Tl2Ti4O9 (C2/m): calculated and measured properties

Volume. Measurements give 13.78 Å³/atom (diffraction). Calculations give 14.42 Å³/atom with HSE06, 13.67 Å³/atom with r2SCAN+rVV10 and 14 Å³/atom with r²SCAN.